DFT results

According to hybrid DFT (HSE06), Pt$_{2}$KCsO$_{4}$(010) (space group Amm2) (5.1-Å-thick slab) has a calculated band-gap energy of 0.00 eV.

According to r2SCAN+SOC, a neutral silver antisite on the indium site ($\mathrm{Ag_{In}}$) in In$_{3}$AgPtIrY$_{3}$ (space group P3) (27 atoms/cell) has a mean density of states in a window of roughly ±0.4 eV centred on E$_{F}$ of 0.533 states/eV per atom.

At the vdW-DF-cx level, an isolated sheet of PbO (space group P6$_{3}$mc) (2L) shows a direction-averaged hole mass m$_{h}$ (harmonic mean) of 2.732 m0.

According to DFT (r2SCAN), Zn$_{2}$Ni$_{6}$N(111) (space group Fm-3m) (4.2-Å-thick slab) has a surface energy σ of 2.01 J m-2.

At the SevenNet-0 (machine-learned potential) level, Ba2Ca2Cd2AsPBi2 (space group Cm) shows a formation energy from the elements of -0.87 eV/atom.

At the rev-vdW-DF2 level, the (10-10) surface of MgRh2 (space group P63/mmc) (4.4 Å film) shows a work function φ of 4.37 eV.

In experiments on undoped GaAgO2 (β, Pna21), the band gap is 2.1 eV. According to hybrid DFT (HSE06), germanium substituting for gallium ($\mathrm{Ge_{Ga}}$) in beta-GaAgO$_{2}$ (substitution level 1/8) has a calculated max. energy gap near E$_{F}$ of 1.547 eV and a calculated E$_{gap}$ (HOMO-LUMO) of 0.000 eV.

According to PET-MAD-S 1.6 (machine-learned potential), Au$_{2}$Zr(110) (space group I4/mmm) (5.0-Å-thick slab) has a surface energy σ of 1.28 J m-2.

At the DFT (r2SCAN) level, CuMnO$_{2}$ (space group I4$_{1}$22) shows a magnetization M of 1.00 μ_B/atom.

At the hybrid DFT (HSE06) level, GaCo$_{5}$BC (space group Imm2) (remark: doubtful: it relaxed to a cell whose proportions differ from the given one's by over 8%) shows a mean density of states in a window of roughly ±0.4 eV centred on E$_{F}$ of 0.175 states/eV per atom, a spin polarization near E$_{F}$ of 27.30 %, a max. atomic spin moment m$_{s}$ of 2.103 μ_B and a mixing enthalpy with respect to Immm Co$_{5}$GaB$_{2}$ and Immm Co$_{5}$GaC$_{2}$ of 1.949 meV/atom.

At the rev-vdW-DF2 level, substitutional Cl on the Al site in rhombohedral Al6Ge5 (space group R-3c, no. 167) (1/24 substitution) (remark: doubtful: it includes the strain energy of another functional's geometry) shows a substitution energy of -0.03 eV.

At the DFT (r2SCAN) level, In2AlTe4 (space group I-42m) shows a mean density of states in a window of roughly ±0.4 eV centred on E$_{F}$ of 0.321 states/eV per atom.

According to DFT (r2SCAN), Co$_{3}$Ir$_{2}$ (space group I4/mmm) (remark: doubtful) has an isotropic shear modulus μ (Hill approximation) of 115.4 GPa, an isotropic Young's modulus in the Voigt–Reuss–Hill (VRH) scheme of 302.3 GPa, a c$_{11}$ of 406.5 GPa, a c$_{12}$ of 141.6 GPa, a c$_{13}$ of 239.4 GPa and a c$_{33}$ of 325.4 GPa.

According to DFT (LDA), Ni$_{2}$B(001) (space group Pnma) (12.5-Å-thick slab) has a mean density of states in a window of roughly ±0.2 eV centred on E$_{F}$ of 0.586 states/eV per atom.

At the DFT (r2SCAN) level, a neutral oxygen monovacancy ($\mathrm{V_{O}}$) (10-fold site) in PuSrO$_{4}$ (space group R-3m) (supercell size: 24 atoms, reference: pure elements) (remark: doubtful: it includes the strain energy of another functional's geometry) shows a defect formation enthalpy ΔH$_{f}$ of -0.94 eV.

According to HISS, the (001) surface of HfCoSi (space group Pnma) (3.5 Å film) has a calculated band-gap energy of 0.00 eV.

At the r2SCAN+rVV10 level, nickel substituting for rhodium ($\mathrm{Ni_{Rh}}$) in Co$_{2}$RhNb$_{2}$ (space group P4/mbm) (substitution level 1/6) shows a mean density of states in a window of roughly ±0.4 eV centred on E$_{F}$ of 0.759 states/eV per atom.

At the DFT (LDA) level, NiIrMnV (space group Pmmm) shows a mean density of states in a window of roughly ±0.4 eV centred on E$_{F}$ of 0.803 states/eV per atom, a spin polarization near E$_{F}$ of -2.49 % and a max. atomic spin moment m$_{s}$ of 1.272 μ_B.

At the DFT (LDA) level, ZnGeO$_{3}$ ilmenite(10-11) (12.4-Å-thick slab) shows a calculated E$_{g}$ (direct) of 1.799 eV.

According to optB86b-vdW+U, gadolinium substituting for tantalum ($\mathrm{Gd_{Ta}}$) in anti-CdI2-type Ta$_{2}$C (substitution level 1/18) has a mean density of states in a window of roughly ±0.4 eV centred on E$_{F}$ of 0.399 states/eV per atom, a spin polarization near E$_{F}$ of -4.59 %, a net spin magnetisation per cell of 7.5 μ_B and a max. atomic spin moment m$_{s}$ of 6.919 μ_B.

According to r2SCAN+D3(BJ)-ATM, a neutral indium monovacancy ($\mathrm{V_{In}}$) (site 1 of 4) in BiSn$_{2}$In$_{9}$ (space group P4/mmm) (supercell size: 24 atoms, reference: pure elements) has a defect formation enthalpy ΔH$_{f}$ of 0.33 eV.

At the SCAN+rVV10 level, PdCaBN(100) (space group P4/nmm) (5.6-Å-thick slab) (remark: doubtful: it includes the strain energy of another functional's geometry) shows a surface energy σ of 1.59 J m-2.

According to DFT-PBEsol, a (100)-oriented film of CaRbSb (≈11 Å thick, Ca → Ba substitution at the outermost Ca sites) has a calculated band-gap energy of 0.77 eV.

At the HSEsol level, W$_{3}$TaN$_{4}$ (space group Pmm2) shows a mean density of states in a window of roughly ±0.4 eV centred on E$_{F}$ of 0.351 states/eV per atom.

According to DFT (r2SCAN), a neutral strontium monovacancy ($\mathrm{V_{Sr}}$) (15-fold site) in Sn$_{3}$PtSr$_{3}$ (space group P-1) (supercell size: 28 atoms, reference: pure elements) has a defect formation enthalpy ΔH$_{f}$ of 2.93 eV.

Measurements on SiO2 (P41212) find a volume of 14.11 Å³/atom (10 K, diffraction). According to DFT (r2SCAN), alpha-cristobalite SiO$_{2}$ has a volume of 14.4 Å^3/atom.

At the DFT (LDA) level, Al$_{6}$Ni(0001) (space group R-3) (11.2-Å-thick slab) shows a work function φ of 4.18 eV.

At the DFT (r2SCAN) level, Na substituting for In in rock-salt InN (space group Fm-3m) (1 in 16) shows an a-axis lattice constant of 4.657 Å, an average bond length at the dopant site (6 nearest neighbors) of 2.447 Å and a relative change in volume per atom of 0.100 %.

At the DFT (LDA) level, a neutral Se vacancy (site 2 of 3) in Cd5Zn2S4Se3 (space group R3m) (42-atom cell) shows a calculated max. energy gap near E$_{F}$ of 0.363 eV and a calculated E$_{gap}$ (HOMO-LUMO) of 0.363 eV.

At the hybrid DFT (HSE06) level, a neutral oxygen monovacancy ($\mathrm{V_{O}}$) in ZrLaNO$_{2}$ (space group Pnma) (supercell size: 40 atoms, reference: pure elements) shows a defect formation enthalpy ΔH$_{f}$ of 6.45 eV.

According to MS0, Ag$_{2}$Ca$_{3}$Ba$_{2}$(110) (space group C2/m) (12.6-Å-thick slab) has a mean density of states in a window of roughly ±0.2 eV centred on E$_{F}$ of 0.940 states/eV per atom.

According to DFT (r2SCAN), Al substituting for Nb in δ′-NbN (space group P63/mmc) (1 in 18) has a substitution energy of 2.08 eV.